compound, symmetry, functional, remark, result, measured
Sr2Pd5Zn5, Pmmm, r2SCAN meta-GGA, "metallic, and in good metals electrons carry most of the heat", B/G ratio 2.44; longitudinal sound velocity 4.30 km s⁻¹; shear-wave speed cs 2.21 km s⁻¹; Debye velocity 2.48 km s⁻¹; Debye temp. 280 K; minimum lattice thermal conductivity 0.70 W/m-K, -
NaZrBr4, P2/m, r2SCAN+rVV10 shifted to the HSE06 gap, -, calculated onset energy in excess of the band gap Eg 0.30 eV; threshold energy for direct absorption of 10 per micrometer 2.37 eV; direct contribution to the absorption coefficient at 589 nm 1.5 per μm; limiting efficiency of a 0.5-micrometre-thick solar cell based on the direct absorption spectrum 18.4 %, -
SrCu5, F-43m, r2SCAN meta-GGA, -, strontium electric field gradient (Vzz) 0.00 ×10²¹ V/m², -
Sr3Fe2O4Cl2, I4/mmm, r2SCAN+U shifted to the HSE06 gap, -, long-wavelength refractive index 2.00; electronic dielectric constant 4.00; n(589 nm) 2.07; zero-frequency electronic birefringence Δn(0) 0.098; birefringence at 589 nm 0.145; reciprocal dispersive power 17, -
C10H8Br2CuN2, C2/c, r2SCAN+rVV10, -, effective mass of holes at an angle of 24° to [101] 2.3 m_e; mh* along b 9.0 m_e; effective mass of holes at an angle of 19° to [10−1] 41 m_e, -
PaNpZr2N4, P2/m, r2SCAN meta-GGA, -, calculated band gap with SOC 0.00 eV, -
ScZrRhAu, P4mm, r2SCAN meta-GGA, -, average net Bader charge per Sc atom 1.59 e; average net Bader charge per Zr atom 1.50 e; average net Bader charge per Rh atom -1.66 e; average net Bader charge per Au atom -1.44 e, -
BaLaMnSe3, Cmcm, r2SCAN+rVV10, -, absolute value of eQV_zz/h at the lanthanum nucleus 19.8 MHz; highest NQR transition frequency for La 4.21 MHz; manganese electric field gradient (Vzz) -3.86 ×10²¹ V/m²; manganese electric field gradient (EFG) asymmetry parameter 0.31; absolute value of eQV_zz/h at the manganese nucleus 30.8 MHz; highest NQR transition frequency for Mn 9.07 MHz, -
SrRhSn, P4/nmm, r2SCAN+rVV10, -, 400–700 nm absorption cross section per volume of a sphere in water in the small-particle limit 20 μm²/μm³; 700–1350 nm absorption cross section per volume of a sphere in water in the small-particle limit 6.4 μm²/μm³, -
Y3Se2S2, C2/m, r2SCAN+rVV10, -, average net Bader charge per Y atom 1.89 e; average net Bader charge per Se atom -1.33 e; average net Bader charge per S atom -1.51 e, -
Ba3Si4, Immm, r2SCAN meta-GGA, -, enthalpy of formation -0.5 eV atom⁻¹, "Ba3Si4 (P42/mnm): formation enthalpy = -355 kJ/mol (give or take 0.032, by Knudsen effusion)"
Ti2NbMo2, R-3m, r2SCAN meta-GGA, -, enthalpy of formation -0.1 eV atom⁻¹, -
SrMgRu2Ge2, P4mm, r2SCAN meta-GGA, -, real part of the dielectric constant at a wavelength of 633 nm 5.8; imaginary permittivity ε″ at 633 nm 13, -
MgV6O15, Cm, r2SCAN+U, -, DOS at the Fermi level 0.048 per eV per atom, -
Sr2AgIn3Sn4, P-4m2, r2SCAN meta-GGA, -, Ag 4d orbital occupancy per atom 9.8; band center ε_4d − EF of occupied Ag states -4.96 eV; In 5s orbital occupancy per atom 1.2; band center ε_5s − EF of occupied In states -6.24 eV; In 5p orbital occupancy per atom 2.3; band center ε_5p − EF of occupied In states -3.75 eV, -
Ni2O(BO3), Pnma, r2SCAN+U, -, first-neighbor distance r(B–O) 1.34 Å; first-neighbor distance r(Ni–O) 1.89 Å, -
Li2Mg3Ir2Al, P-4m2, r2SCAN meta-GGA, -, average net Bader charge per Li atom 0.84 e; average net Bader charge per Mg atom 1.51 e; average net Bader charge per Ir atom -3.87 e; average net Bader charge per Al atom 1.52 e, -
Ca6Pd2In, Immm, r2SCAN meta-GGA, -, "resistivity × MFP, worst axis 45.5 ×10⁻¹⁶ Ω m²; transport spin polarization Pt -15 %", -
Ti8Mo2Rh, C2/m, r2SCAN meta-GGA, -, 400–700 nm absorption cross section per volume of a sphere in water in the small-particle limit 12 μm²/μm³; 700–1350 nm absorption cross section per volume of a sphere in water in the small-particle limit 4.0 μm²/μm³, -
Mg2AlTaN4, Pmn21, r2SCAN meta-GGA, -, average QTAIM atomic volume of Mg 5.2 Å³; average QTAIM atomic volume of Al 3.9 Å³; average QTAIM atomic volume of Ta 11.6 Å³; average QTAIM atomic volume of N 18.2 Å³, -
Cs2Rb4ZnFeO5, Cm, HSE06 hybrid DFT, -, calculated min. direct gap 2.47 eV, -
SrMn(PO4)2, P-3, r2SCAN+U, -, elastic modulus c15 0.1 GPa, -
Y4GeAsS2, P2/m, r2SCAN meta-GGA, -, "resistivity × MFP, worst axis 26.5 ×10⁻¹⁶ Ω m²", -
Ag2NiRhO4, P2/m, r2SCAN+U, -, Ni atomic magnetic moment μ(Ni) 1.55 Bohr magnetons; Rh atomic magnetic moment μ(Rh) -0.34 Bohr magnetons, -